DFT results

compound	space group	case	theory	remark	result	observed
Sc₄InB₂S	P-6m2, #187	-	PET-MAD-S 1.6 (machine-learned potential)	-	isotropic shear modulus μ (Hill approximation) 29.28 GPa; modulus of elasticity (Hill average) 77.27 GPa; elastic stiffness c11 106.7 GPa; elastic stiffness c12 63.39 GPa; elastic stiffness c13 42.99 GPa; elastic stiffness c33 130.1 GPa	-
Cd₄Hg₂STe₅	P3m1, #156	(0001) biaxial strain, ε = -2%	DFT-r2SCAN	-	elastic strain energy 6.062 meV per atom; direction-averaged in-plane stress σip (positive for tension) -1.488 GPa	-
ceria (CeO₂)	-	under uniaxial strain of +1.5% in the [001] direction	DFT-r2SCAN	-	theoretical minimum direct energy gap 2.217 eV	unstrained CeO2 (cubic fluorite, Fm-3m): smallest direct gap = 3.27 eV (powder, UV-vis absorption)
K₂BaTa₂O₇	I4/mmm, #139	-	DFT-r2SCAN	without LO-TO splitting	highest-frequency Γ mode without LO–TO splitting 819 cm⁻¹	-
Ca₃La₂	C2/m, #12	-	DFT-PBEsol	-	DOS within ~0.4 eV of EF 1.399 states/eV per atom	-
MgYFe4	F-43m	-	DFT-PBEsol	-	total magnetic moment per atom 1.1 μ_B/atom	-
InAl₅N₄As₂	R3, #146	(0001) biaxial strain, ε = +0.8%	evGW@r²SCAN	-	theoretical minimum direct energy gap 2.916 eV	-
AuPbBi	F-43m	on the lattice of AuSnBi	rev-vdW-DF2	-	wavenumber of the lowest-lying optical phonon at the Brillouin zone centre (negative if imaginary) 80.22 cm⁻¹	-
TiMoN₂	P312, #149	-	DFT-r2SCAN	-	room-temperature resistivity 81 μΩ cm	-
Hg2SeTe	R3m	+4.5% biaxial strain in the (11-20) plane	Stillinger-Weber (force field)	-	volume per atom 32 Å3/atom	-
TaRuP	F-43m, #216	-	DFT-PBEsol	-	B0 224 GPa	-
Cs₂ZnCl₃F₂	Amm2, #38	-	DFT-HSE06	-	theoretical energy gap 0.0 eV	-
ordered InP₀.₅Sb₀.₅	R3m, #160	-	N12	-	wavenumber of the lowest-lying optical phonon at the Brillouin zone centre (negative if imaginary) 28.98 cm⁻¹	-
AlPS₄	I-4, #82	(001) biaxial strain, ε = -1%	PBEsol on HSE06 bands+SOC	-	spherically averaged electron mobility μn (300 K) 37.22 cm²/Vs; μn (∥ strain plane, avg., 300 K) 29.56 cm²/Vs; electron mobility perpendicular to the strained plane at 300 K 52.53 cm²/Vs; μh (300 K, directional average) 18.02 cm²/Vs; average hole drift mobility in the plane of strain at 300 K 16.90 cm²/Vs; p-type carrier mobility at 300 K, perpendicular to the plane of applied strain 20.27 cm²/Vs	-
wolframite-type MgWO₄	-	-	DFT-PBEsol	-	ε(0) 14	static permittivity = 18 (298 K, eps11 component, 5-500 kHz)
ordered Sn₀.₅Ge₀.₅	P-6m2, #187	-	DFT-PBEsol	-	volume per atom 28 Å3/atom	-
BaCdIn₃	I-4m2, #119	+2% strain along the [100] axis, no transverse cell relaxation	SG4	-	DOS within ~0.2 eV of EF 0.365 states/eV per atom	-
Y2Mn3FeAl4C2	Fmmm	-	PET-OMat-S (machine-learned potential)	-	isotropic shear modulus μ (Hill approximation) 98.09 GPa; modulus of elasticity (Hill average) 238.2 GPa; maximum phonon frequency at Γ (simulation cell) 642.8 cm⁻¹; E_mix (ref. YMn₂Al₂C and YFe₂Al₂C, both P4/mmm) 1.560 meV per atom; Hill-averaged Poisson ratio 0.214; longitudinal acoustic velocity (polycrystalline average) 7.202 km s⁻¹	-
CsZnInF₆	P312, #149	-	DFT-PBEsol	doubtful	hole effective mass (harmonic mean over directions) 5.749 mₑ	-
CdPt₂In	Pmm2, #25	-	DFT-PBEsol	-	DOS within ~0.2 eV of EF 0.274 states/eV per atom; Fermi velocity averaged over the Fermi surface 10.77 10⁵ m/s	-
Ba₂IrO₃	Immm, #71	-	r²SCAN-L	-	volume per atom 18 Å3/atom	-
HgPb3Se3Te	R3m	at 2 GPa	PET-OMAD-S (machine-learned potential)	-	volume per atom 26 Å3/atom	-
In3AuO6	P-1	-	DFT-PBEsol	-	B0 162 GPa	-
Pb3GeS3Se	Pmmm	on the lattice of SnPb3S3Se	DFT-r2SCAN	-	wavenumber of the lowest-lying optical phonon at the Brillouin zone centre (negative if imaginary) -166.5 cm⁻¹	-
ordered Mo₀.₇₅W₀.₂₅O₃	P1, #1	-	vdW-DF2	-	volume per atom 14 Å3/atom	-
TiRhAg	C2/c, #15	-	vdW-DF-C09	-	DOS within ~0.2 eV of EF 0.518 states/eV per atom	-
Ag₄Si	I-42m, #121	-	DFT-HSE06	without LO-TO splitting	highest-frequency Γ mode without LO–TO splitting 322 cm⁻¹	-
Cs2SrPb2Se4	C2/m	-1.5% biaxial strain in the (001) plane	r²SCAN+rVV10	-	volume per atom 35 Å3/atom	-
ScGe₂	Cmcm, #63	under uniaxial strain of +2.4% in the [001] direction	DFT-PBEsol	-	wavenumber of the lowest-lying optical phonon at the Brillouin zone centre (negative if imaginary) 84.85 cm⁻¹	-
Fe₂NiPd	Cmmm, #65	lattice fixed to that of Fe₂PtPd	DFT-r2SCAN	-	wavenumber of the lowest-lying optical phonon at the Brillouin zone centre (negative if imaginary) 92.25 cm⁻¹	-
YMn₂Ga₂C	P4/mmm, #123	-	DFT-r2SCAN	-	lattice parameter a 4.024 Å; lattice parameter c 5.541 Å; density ρ 6.482 g cm⁻³; ⟨dNN⟩ 2.279 Å	-
CdZnSeTe	R3m	+0.8% biaxial strain in the (10-10) plane	DFT (LDA)	-	volume per atom 28 Å3/atom	-